Computed values

Crystal	Space group	System	measured	Method	Remark	Energy of formation [eV per atom]
ordered PbHf$_{0.5}$Ti$_{0.5}$O$_3$	#123	-	-	PBEsol	-	-2.42
Co$_4$AlFe$_3$	#229	-	-	PBE	-	-0.19
In$_3$Sb$_3$SeS$_5$Te$_3$	-	two-dimensional crystal	-	PBE+D3	doubtful: it includes the strain energy of another functional's geometry	-0.34
ordered Sn$_{0.5}$Ge$_{0.5}$Te$_{0.25}$Se$_{0.75}$	-	two-dimensional crystal	-	PBEsol	-	-0.16
Ge2MoCrTe6	R3	-	-	PBE+D3(BJ)	-	-0.08
cobalt(III) chloride	#193	-	-	PET-OMat-S (machine-learned potential)	doubtful: it includes the strain energy of another functional's geometry	-0.79
ordered Sc$_{0.75}$In$_{0.25}$N	#13	-	-	r2SCAN	-	-1.62
marcasite-type ruthenium diantimonide	#58	-	formation enthalpy -50.4 kJ/mol (give or take 0.016, by direct synthesis calorimetry)	PBEsol	doubtful: it includes the strain energy of another functional's geometry	-0.24
CoFe	#65	-	-	PBE	-	-0.01
Nb$_4$CrN$_5$	#139	-	-	PBEsol	not the ground state	-1.04
FePtSi$_2$	#4	-	-	SCAN	doubtful: it includes the strain energy of another functional's geometry	-0.40
ordered SnTe$_{1.25}$S$_{0.25}$Se$_{0.5}$	-	two-dimensional crystal	-	PET-OMAD-S (machine-learned potential)	-	-0.16